Simulation summary

Calculations on a sheet of Ge2P2Te (P-3m1, #164) (layer number N = 1) with optB88-vdW yield a calculated band gap of 0.00 eV.
Calculations on a P_As center in WZ aluminum arsenide (1 of 24 replaced) with r2SCAN+D4 (remark: doubtful: it includes the strain energy of another functional's geometry) yield a substitution energy of -0.21 eV.
Calculations on the (0001) surface plane of quartz (silica) (P3_221, #154) (5.4-Å-thick slab) with GGA-PBEsol yield a mean distance to the nearest neighbour of 1.575 Å, a distance between the film's outermost nuclei of 4.474 Å and a shortest distance between two atoms of 1.520 Å.
With GGA-PBE, we obtain for the (100) surface plane of NbMoSi4 (Cmmm, #65) (9.2-Å-thick slab) a surface energy of 2.03 J/m².
With PBEsol+D3(BJ), we obtain for In substituting for Ge (site 2 of 2) in Ge3SiO8 (C2) (1 in 6) (remark: doubtful: it includes the strain energy of another functional's geometry) a substitution energy of 3.66 eV.
With GGA-PBE, we obtain for Ni substituting for Co (next to 4 Co, 4 Rh and 4 Ti) in Ti2Rh3Co3 (P-4m2) (16.7% Ni) a density of states within about 0.4 eV of the Fermi level of 1.136 states/eV per atom and a spin polarisation near the Fermi level of -16.21 %.
Calculations on the (010) surface plane of Li2RuSb2 (Cmcm, #63) (14.0-Å-thick slab) with GGA-PBEsol yield a work function of 3.90 eV.
Calculations on Al5InP2As3Sb (Cm, #8) with rev-vdW-DF2 (remark: doubtful: it includes the strain energy of another functional's geometry) yield an energy of mixing from In6P2As3Sb and Al6P2As3Sb in the Cm structure of 15.03 meV/atom.
With GGA-PBEsol, we obtain for the (110) surface of CoAgAl2 (P4/mmm) (6.0 Å film) a density of states within about 0.2 eV of the Fermi level of 0.696 states/eV per atom, a spin polarisation near the Fermi level of -26.06 % and a largest spin moment on one atom of 0.476 μB.
Calculations on RhPtO4 (Cmmm, #65) with MACE-MPA-0 (machine-learned potential) yield an energy of formation of -0.78 eV per atom.
With GGA-PBE, we obtain for the (11-20) surface of ScZnAlO4 (R3m) (6.4 Å film) a calculated band gap of 3.42 eV.
Calculations on In2GaAlSb3As (Cm, #8) with PET-OMAD-S (machine-learned potential) yield an energy of formation of -0.10 eV per atom.
With DFT-LDA, we obtain for a B_C center in β-potassium carbonate (25% B-doped) a net spin moment of the cell of 0.964 μB and a largest spin moment on one atom of 0.186 μB.
With GGA-PBE, we obtain for a C_Ge^0 center in Si4GeC3 (P-43m, #215) (calculated in a cell of 32 atoms) a density of states within about 0.4 eV of the Fermi level of 0.074 states/eV per atom.
With MACE-MPA-0 (machine-learned potential), we obtain for the (110) surface plane of YPtZn (I4mm, #107) (7.5-Å-thick slab) a surface energy of 0.76 J/m².
Calculations on the (11-20) surface plane of Hg2AsI (R3m, #160) (6.7-Å-thick slab) with PET-OMat-S (machine-learned potential) yield a surface energy of 0.03 J/m².
With rVV10, we obtain for orthorhombic lead(II) oxide a lattice constant a of 5.918 Å, a lattice constant b of 5.564 Å, a lattice constant c of 4.852 Å, a density of 9.278 g/cm³, a mean distance to the nearest neighbour of 2.284 Å and a mean distance from O to its 4 nearest neighbours of 2.409 Å. In the lab, PbO (Pbcm) shows a = 5.891, b = 5.489, c = 4.775 Å (diffraction, on the paper's own axes) and a density of 9640 kg/m³, or 9.64 g/cm³ (yellow, 298 K).
With GGA-PBEsol, we obtain for Na2PdF4 (P21/c) an energy of formation of -2.09 eV per atom.
With GGA-PBE, we obtain for the (001) surface plane of aluminum (Al) (Fm-3m, #225) (12.1-Å-thick slab) a density of states within about 0.2 eV of the Fermi level of 0.417 states/eV per atom.
With PBE+D3(BJ), we obtain for Zr2S3Te (P3m1, #156) (remark: doubtful) a density of states within about 0.4 eV of the Fermi level of 0.209 states/eV per atom.
Calculations on the (010) surface plane of TiMoSi2 (P-6m2, #187) (4.4-Å-thick slab) with GGA-PBEsol yield a work function of 3.75 eV.
Calculations on Mo substituting for Fe in bcc Fe (Im-3m) (1 in 32) with DFT-LDA (remark: doubtful) yield a density of states within about 0.4 eV of the Fermi level of 0.927 states/eV per atom.
Calculations on the (101) surface of Ni3Zn2Al (P4/mmm) (8.0 Å film) with GGA-PBE yield a work function of 4.23 eV.
With HSE06@PBE, we obtain for RbLiF2 (C2/c, #15) a calculated band gap of 8.65 eV.
With GGA-PBE, we obtain for a P_As center in tetragonal Ba122 (I4/mmm, #139) (25% P-doped) (remark: doubtful) a lattice constant a of 3.938 Å, a lattice constant c of 12.59 Å, a mean distance from the doped site to its 4 nearest neighbours of 2.205 Å and a change in volume per atom of -2.227 %.
With GGA-PBEsol, we obtain for Sn9Si7 (Cmm2, #35) a lattice constant a of 8.540 Å, a lattice constant b of 8.542 Å and a lattice constant c of 12.13 Å.
Calculations on a V_N^0 center (site 4 of 4) in MgZnSi2N4 (P2_1, #4) (calculated in a cell of 32 atoms) with GGA-PBEsol yield a net spin moment of the cell of 0.999 μB and a largest spin moment on one atom of 0.137 μB.
With GGA-PBEsol, we obtain for the (001) surface plane of barium cuprate (BaCuO2) (Cmcm, #63) (6.0-Å-thick slab) a density of states within about 0.2 eV of the Fermi level of 0.897 states/eV per atom.
With GGA-PBE, we obtain for the (11-20) surface plane of silver subfluoride (Ag2F) (P-3m1, #164) (7.2-Å-thick slab) a work function of 4.26 eV.
With GGA-PBE, we obtain for Ba2Sr2HfZr3O12 (P4mm, #99) a calculated band gap of 3.27 eV.
Calculations on rhombohedral antimony telluride (R-3m, #166) with rev-vdW-DF2 yield a calculated gap between filled and empty levels of 0.028 eV.
Calculations on a V_Nb^0 center in a sheet of niobium diselenide (NbSe2) (calculated in a cell of 36 atoms) with GGA-PBEsol yield a calculated gap between filled and empty levels of 0.000 eV.